First-principles data

Formula; Space group; System; Theory; Remark; Result; observed
WNbMo6; #38; -; DFT-PBEsol; without LO-TO splitting; top zone-centre optical mode 273 cm⁻¹; -
Sc2CuPdAl2; #12; -; HISS; -; computed bandgap energy 0.00 eV; -
RhNi2Mg3; #123; -; TM; -; formation energy from the elements -0.19 eV per atom; -
CaCu4Cd; #216; -; MACE-MPA-0 (machine-learned potential); -; K0 77 GPa; -
YLu2ScO6; #1; -; DFT-r2SCAN; without LO-TO splitting; top zone-centre optical mode 652 cm⁻¹; -
MgScPdSn; #216; -; PET-OMAD-S (machine-learned potential); -; lowest zone-center optical phonon frequency (negative if imaginary) 49.96 cm⁻¹; -
Sn2PbSi; P-6m2; -1% uniaxial strain along [0001]; DFT-PBEsol; -; volume 31.9 Å^3/atom; -
Ge4SSeTe2; #160; at 6 GPa; DFT-r2SCAN; -; lowest zone-center optical phonon frequency (negative if imaginary) 47.84 cm⁻¹; -
PdAuSn4; #123; -; DFT-PBEsol; -; c-axis resistivity–mean free path product 10.87 10⁻¹⁶ Ω m²; -
hawleyite (CdS); -; -; DFT-r2SCAN; -; "a-axis length 5.878 Å; D_calc 4.726 g/cc; average nearest-neighbor distance 2.545 Å; Cd–neighbour distance averaged over the 4 closest atoms 2.545 Å"; a = 5.82 Å (zincblende, synthetic), density = 4.82 g/cm³ (cubic)
ThOHCl; #166; -; rVV10; -; "elastic stiffness coefficient c13 15.98 GPa; elastic stiffness coefficient c33 47.99 GPa; elastic stiffness coefficient c44 13.27 GPa; νH 0.247"; -
SrMgZn2Ga2; #164; -; DFT-HSE06; -; volume 21.3 Å^3/atom; -
Cu3Al5; #187; -; rSCAN; -; volume 14.0 Å^3/atom; -
RhCuAl6; #65; -; DFT-PBEsol; -; "D(E) averaged from about 0.2 eV below to about 0.2 eV above EF 0.385 states/eV per atom; VRH shear modulus G 39.98 GPa; polycrystalline Young's modulus (Hill) 106.8 GPa; νH 0.335; speed of sound (longitudinal, polycrystalline) 5.915 km/s; isotropic aggregate VS 2.944 km/s"; -
TlCoCl3; #194; -0.8% biaxial strain in the (10-10) plane; DFT-PBEsol; without LO-TO splitting; top zone-centre optical mode 276 cm⁻¹; -
zinc-blende CoN; -; -; DFT-r2SCAN; without LO-TO splitting; top zone-centre optical mode 643 cm⁻¹; -
wurtzite ZnTe; #186; -1.2% biaxial strain in the (0001) plane; DFT (LDA); -; computed bandgap energy 1.38 eV; ZnTe (P63mc): band gap = 2.3 eV (nanostructure, micro-photoluminescence of single nanowires at room temperature)
LaCoP; I41md; +0.8% biaxial strain in the (001) plane; DFT-r2SCAN; -; "D(E) averaged from about 0.2 eV below to about 0.2 eV above EF 1.022 states/eV per atom; E(ε) − E(0) 1.419 meV atom⁻¹; average in-plane normal stress (+ tensile, − compressive) 1.398 GPa"; -
Al2B2AsP3; #6; -; DFT-PBEsol; -; formation energy from the elements -0.23 eV per atom; -
Sr2BiF2; I4/mmm; -; DFT-r2SCAN; -; D(E) averaged from about 0.2 eV below to about 0.2 eV above EF 0.146 states/eV per atom; -
LaMnRuP2; #119; -; DFT-r2SCAN; -; volume 16.9 Å^3/atom; -
rhombohedral Sb2Te3; #166; -0.8% uniaxial strain along [1-100]; DFT (LDA); -; lowest zone-center optical phonon frequency (negative if imaginary) 52.51 cm⁻¹; -
Au2AgNiIn2; #5; -; DFT-r2SCAN; -; volume 18.3 Å^3/atom; -
Sn4SSeTe2; #166; -; PET-MAD-S 1.6 (machine-learned potential); -; lowest zone-center optical phonon frequency (negative if imaginary) -46.97 cm⁻¹; -